Crystal, Space group, Case, Method, Calculated band gap [eV], measured
NaTl-type NaIn, -, -, optB88-vdW, 0.00, -
In2AlN3, I-4m2, +2.4% uniaxial strain along [001], HSE06@PBE, 1.43, -
dilithium cyanamide, "I4/mmm, No. 139", "(001) biaxial strain, ε∥ = +3%, ε⊥ = 0", PBEsol, 3.59, -
calcite CaCO3, R-3c, at 10 GPa, r2SCAN, 5.83, -
rock-salt baria, -, -, GW (G0W0@PBE), 3.12, band gap 4.2 eV (single crystal)
matlockite-type BaFCl, -, at 6 gigapascals, optB88-vdW, 5.19, -
MgZnTe2, "P-4m2, No. 115", -0.5% equibiaxial strain in (001), PBEsol, 1.54, -
cubic perovskite CsCaF3, Pm-3m, -, HSE06, 9.30, -
rock-salt lithium iodide, -, -1.5% equibiaxial strain in (001), HSE06@PBE, 5.22, unstrained LiI (Fm-3m): band gap 6.4 eV
wurtzite BP, P63mc, -, GW (G0W0@PBEsol), 1.63, "BP (adamantine, F-43m): band gap 2.0 eV (300 K)"
antifluorite dipotassium monosulfide, -, -, PBEsol, 2.37, -
Be2TeS, P-4m2, -, PBE0@PBE, 2.98, -
IrCuAl4, "I422, No. 97", -, rSCAN, 0.00, -
SiGe, "P-6m2, No. 187", +1.2% equibiaxial strain in (0001), PBEsol, 0.26, "Si0.5Ge0.5 (alloy, amorphous): optical gap 1.45 eV (film, hydrogenated a-Si,Ge:H, about 50 at.% Ge, glow discharge, Tauc plot)"
Ba2NBr, C2/m, -, HSE06@PBE, 1.98, -
CaF2, Fm-3m, -, LDA, 7.38, band gap 12.0 eV (298 K)
hcp Y, P63/mmc, at 4.5 GPa, AM05, 0.00, "Y (α, P63/mmc) at ambient pressure: band gap 0 eV (a metal, no gap)"
MgZnS2, "P-4m2, No. 115", -, GW (G0W0@PBEsol), 3.91, -
rock-salt strontium monosulfide, -, -, GW (G0W0@PBE), 3.88, band gap 4.1 eV (298 K)
ferroelectric sodium nitrite, -, "[010], [100] shear strain component = +0.75%", PBEsol, 2.38, "unstrained NaNO2 (Imm2): optical gap 3.22 eV (77 K, optical absorption onset)"
InAlN2, P3m1, -, PBE0, 2.78, "Al0.5In0.5N (alloy, wurtzite, P63mc): optical gap 2.56 eV (film, sputtered on sapphire, degenerate n-type 10^20-10^21 cm-3, Burstein-Moss shifted)"
cubic boron nitride, -, -4.5% equibiaxial strain in (001), GW (G0W0@PBE), 5.49, "unstrained BN (zinc blende, F-43m): band gap 6.2 eV (soft x-ray emission spectroscopy)"
zinc-blende cadmium(II) selenide, -, +0.8% equibiaxial strain in (001), PBE+D3(BJ), 0.49, "unstrained CdSe (zincblende, F-43m): band gap 1.7 eV (300 K)"
InAl2As3, "P3m1, No. 156", -, GW (G0W0@PBE), 1.57, -
GeSi3, "P-4m2, No. 115", +2.4% equibiaxial strain in (110), r2SCAN, 0.32, -
In2GaAs3, "P-3m1, No. 164", -, HSE03, 0.00, -
ThCr2Si2-type BaRh2As2, -, -, r2SCAN, 0.00, -
magnesium carbodiimide, "R-3m, No. 166", +2.4% equibiaxial strain in (0001), r2SCAN, 4.43, -
trilithium arsenide, "Fm-3m, No. 225", -, PW91+SOC, 1.15, -
rock-salt lead monoselenide, -, -, GW (G0W0@PBE), 0.59, "band gap 0.26 eV (halite, 298 K)"
ZB gallium monoarsenide, -, -1.2% uniaxial strain parallel to [110], r2SCAN, 0.91, "unstrained GaAs (zincblende, F-43m): band gap 1.42 eV (297 K, earlier measurement quoted from literature)"
zinc-blende CdTe, F-43m, +1.2% biaxial strain in the (001) plane, PBEsol, 0.56, unstrained CdTe (F-43m): band gap 1.44 eV (298 K)